First-principles data

With MACE-MPA-0 (machine-learned potential), we obtain for LaCu3O4 (space group Pm-3n, #223) (under an applied pressure of 12 GPa) a cell volume per atom of 11.4 Å3/atom.

Calculations on TaAs (space group I41md) (-2% uniaxial strain along [100]) with optPBE-vdW yield a cell volume per atom of 17.8 Å3/atom.

With DFT (LDA), we obtain for Ga3AlBAs5 (space group R3m, #160) a cell volume per atom of 20.5 Å3/atom.

Calculations on GaAl2Sb3 (space group P3m1, #156) with DFT (LDA) yield a cell volume per atom of 28.1 Å3/atom.

As measured, unstrained CsScH2P2O8 (P21/c) has a volume of 12.88 Å³/atom (295 K, diffraction). Calculations on CsScH2P2O8 (space group P21/c, #14) (uniaxial strain ε = +3% along [100]) with DFT-r2SCAN yield a cell volume per atom of 13.1 Å3/atom.

Calculations on Ga7P3AsSb3 (space group Imm2, #44) with PET-OMAD-S (machine-learned potential) yield a cell volume per atom of 19.6 Å3/atom.

With DFT-PBEsol, we obtain for ordered Ga0.75Al0.25P0.25As0.75 (space group P3m1, #156) a cell volume per atom of 22.1 Å3/atom.

With PET-OMAD-S (machine-learned potential), we obtain for HfZr5GaSb2 (space group Amm2, #38) (-1% biaxial strain parallel to (001)) a cell volume per atom of 21.0 Å3/atom.